DFT results

InSiTe3 in R-3 by r2SCAN+rVV10 -> magnetization M 0.00 Bohr magnetons per atom
(114)-oriented tetragonal KRuO₄ surface in I4₁/a by r²SCAN -> E_surf 0.23 J/m^2
YGa3N4 in Cm by r²SCAN -> enthalpy of formation -0.76 eV per atom
hexagonal YHf₃N₄ in P6₃/mmc, isolated Mn solute atom by r²SCAN -> Mn solution energy E_sol 0.37 eV, solution enthalpy ΔH_sol of Mn at the solid solubility limit 0.37 eV, Mn-induced volume change per dopant atom -0.6 Å^3
tetragonal DyVO₄ in I4₁/amd by r²SCAN -> density ρ 5.79 g/cc, energy relative to competing phases -203 meV atom⁻¹
Ni2VTe3 in P21/m by r²SCAN -> volume per atom 23.1 A^3/atom
Ba3LaV3O12 in Cm, (010) surface by r2SCAN+rVV10 -> electron affinity χ from a semilocal functional 3.07 eV, ionization potential (semilocal DFT) 6.92 eV
triclinic La₄MgTi₃O₁₂ in P-1 by r²SCAN -> volume per atom 12.3 A^3/atom
tetragonal Ta₃Te₂ in I4/mmm by vdW-DF3-opt2 -> energy of exfoliation 29.62 meV Å⁻²
(001)-oriented tetragonal Ti₄O₅ surface in I4/m by r²SCAN (remark: on (001), next to Ti) -> r2SCAN activation energy for dissociation of adsorbed NH₃ 1.34 eV, dissociative adsorption barrier of gas-phase NH₃ (r2SCAN) 0.53 eV, r2SCAN final-state (FS) energy of NH₃ split into neighbouring adsorbates -0.82 eV, r2SCAN transition-state energy for NH₃ dissociation 0.527 eV
(0001)-oriented hexagonal Zr₂RuGa₃ surface in P6₃/mmc, sites: 1 by RPA, on RPBE's structures -> oxygen adsorption energy in the random phase approximation -2.59 eV
monoclinic ordered In₁.₇₅Ga₀.₂₅O₃ in C2/c by HSE -> calculated energy gap 2.69 eV
TlAg3Cu4Al8Te16 in P1, no spin by HSEsol -> enthalpy of formation -0.43 eV per atom
(111)-oriented cubic Gd₃YO₆ surface in Ia-3 by r²SCAN -> VBM depth below vacuum 5.43 eV
(31-1)-oriented monoclinic Zr₄Zn₂O surface in C2/m by r²SCAN (remark: on (31−1), with the saddle 0.40 eV below the gas) -> dissociative adsorption barrier of gas-phase H₂ (r2SCAN) 0 eV
tetragonal CuInSnS₄ in I-4 by HSE -> calculated energy gap 1.82 eV [experiment: CuInSnS4 (I-4): band gap = 1.4 eV (nanostructure, UV-vis absorption)]
hexagonal NbV₃Se₈ in P-6m2 by r2SCAN+rVV10 -> volume per atom 21.0 A^3/atom
(010)-oriented M-type GdTaO₄ surface by r²SCAN -> electron affinity χ from a semilocal functional 3.10 eV, ionization potential (semilocal DFT) 7.70 eV
orthorhombic AgBi₃ in Imm2 by r2SCAN+rVV10 -> enthalpy of formation 0.16 eV per atom
tetragonal Na₂Zn₂O₃ in P4₃2₁2 by HSE -> enthalpy of formation -1.46 eV per atom
trigonal Ru₄Rh₃ in P-3m1 by r²SCAN -> G 184 GPa, tensile modulus 461 GPa
RbTmBr4 in C2/c by r2SCAN+rVV10 -> volume per atom 43.3 A^3/atom
InSiSe3 in P-31m by DD-RSH-CAM with spin-orbit coupling -> calculated energy gap 1.89 eV
orthorhombic ordered CdSe₀.₇₅S₀.₂₅ in Pmn2₁ by r2SCAN+rVV10 -> G 14 GPa, tensile modulus 40 GPa
cubic CaScPd₂ in Fm-3m by r²SCAN -> G 29 GPa, tensile modulus 78 GPa
In5As3S3 in Cm, (010) surface, slab: large by the study of adsorption in HSE06+D4 (starting from r2SCAN's structures) -> H* adsorption energy ΔE_ads (hybrid DFT, HSE06+D4) 0.63 eV
Rh3Te4 in C2/m by r²SCAN -> average surface energy γ_avg of the Wulff particle 0.472 J/m^2, relative area of the most exposed facet family in the Wulff construction 45 %, Wulff shape flatness 1.54, elongation ratio of the Wulff shape 1.16, equilibrium morphology sphericity 0.84, formation energy of a 5 nm nanoparticle -0.335 eV per atom
monoclinic ordered AgGaSe₀.₅S₁.₅ in C2, bismuth dopant on a sulfur site by r2SCAN, against HSE06's band edges -> defect donor level below the conduction band edge 1.40 eV, acceptor transition level relative to the valence band maximum 1.57 eV, min(ET − EV, EC − ET) for the deepest defect level 0.63 eV
HgCdSbBr in Pmma by r2SCAN+rVV10 -> density ρ 6.25 g/cc, energy relative to competing phases 52 meV atom⁻¹, cohesion energy 1.95 eV per atom
monoclinic ordered Sb₂Te₁.₅Se₁.₅ in Cm by HSE06+D3 -> volume per atom 27.9 A^3/atom
tetragonal CaIr₂GaSi in P4/nmm by r²SCAN -> enthalpy of formation -0.90 eV per atom
monoclinic Cs₈Hf₄Se₁₁ in C2, spin polarization neglected by r2SCAN+rVV10 -> volume per atom 37.2 A^3/atom